beta-Tb: theory against experiment

Volume: calculated: DFT-r2SCAN 32.46 Å³/atom | experiment: 32.48 Å³/atom (diffraction)
Density: calculated: DFT-r2SCAN 8.08 g/cm³ | experiment: 7.82 g/cm³ (β, body-centered cubic, 1562 K)